Simulation summary

Nb2O5 (space group I4/mmm, no. 139) by MACE-MPA-0 (machine-learned potential) => volume 19 Å³/atom [measured: Nb2O5 (C2/c): volume = 11.91 Å³/atom (diffraction)]
rutile TiO2 (space group P42/mnm, no. 136), (001)-plane biaxial strain: -1.5% by r²SCAN (remark: doubtful) => electron effective mass 0.88 m_e [measured: unstrained TiO2 (anatase, I41/amd): electron mass = 1 m_e (approximate)]
LaCrO3 (space group R-3c, no. 167), -0.75% axial strain in the [0001] direction by GGA-PBEsol => mean transverse strain 0.221 %
Cs2Pt3S2Se2 (space group Fmm2, no. 42) by GGA-PBE => formation energy -0.7 eV/atom
PdNiAu2Sn4 (space group P-3m1, no. 164), (0001) biaxial strain, ε∥ = +2.4%, ε⊥ = 0 by GGA-PBE => density of states within about 0.2 eV of the Fermi level 0.462 states/eV per atom
wurtzite AlP (space group P63mc) by PBE+D3 => electron effective mass 0.33 m_e
spinel MgGa2O4, (001)-plane biaxial strain: +3% by PET-MAD-S 1.6+D3(BJ) (machine-learned potential) => energy relative to the unstrained cell 10.25 meV/atom, mean in-plane stress, positive in tension 5.205 GPa
Ti8CN3 (space group C222), at 4 GPa by LDA => density of states within about 0.4 eV of the Fermi level 0.507 states/eV per atom
Rb2PdCl4 (space group P4/mmm, no. 123), (001)-plane biaxial strain: +1.6% by GGA-PBE => lattice constant a 7.454 Å, lattice constant c 4.391 Å, density 2.852 g/cm³, mean distance to the nearest neighbour 2.653 Å, shortest distance from Pd to its first shell of neighbours 2.337 Å, longest distance from Pd to its first shell of neighbours 2.337 Å [measured: unstrained Rb2PdCl4 (P4/mmm): a = 7.242, c = 4.356 Å (single crystal, single-crystal X-ray diffraction)]
WNb2CrN4 (space group P-3m1, no. 164) by LDA (remark: not the ground state) => magnetic moment 0.0 μB/atom
Ba2IrO4 (space group I4/mmm, no. 139) by r²SCAN => density of states within about 0.2 eV of the Fermi level 0.512 states/eV per atom
CdMn4S5 (space group R-3m, no. 166), (0001)-plane biaxial strain: +1.5% by GGA-PBEsol => magnetic moment 1.7 μB/atom
Ga2AsCl (space group P-6m2, no. 187) by MACE-MPA-0 (machine-learned potential) (remark: doubtful: it includes the strain energy of another functional's geometry) => formation energy -0.3 eV/atom
rhombohedral Bi2Se3 (space group R-3m) by PBE+D3(BJ) => volume 28 Å³/atom [measured: volume = 28.38 Å³/atom (diffraction)]
NbWMoSi6 (space group Fmm2, no. 42) by revTPSS => density of states within about 0.2 eV of the Fermi level 0.283 states/eV per atom
CoNiGeSi (space group Pmn21, no. 31) by GGA-PBE => density of states within about 0.2 eV of the Fermi level 0.341 states/eV per atom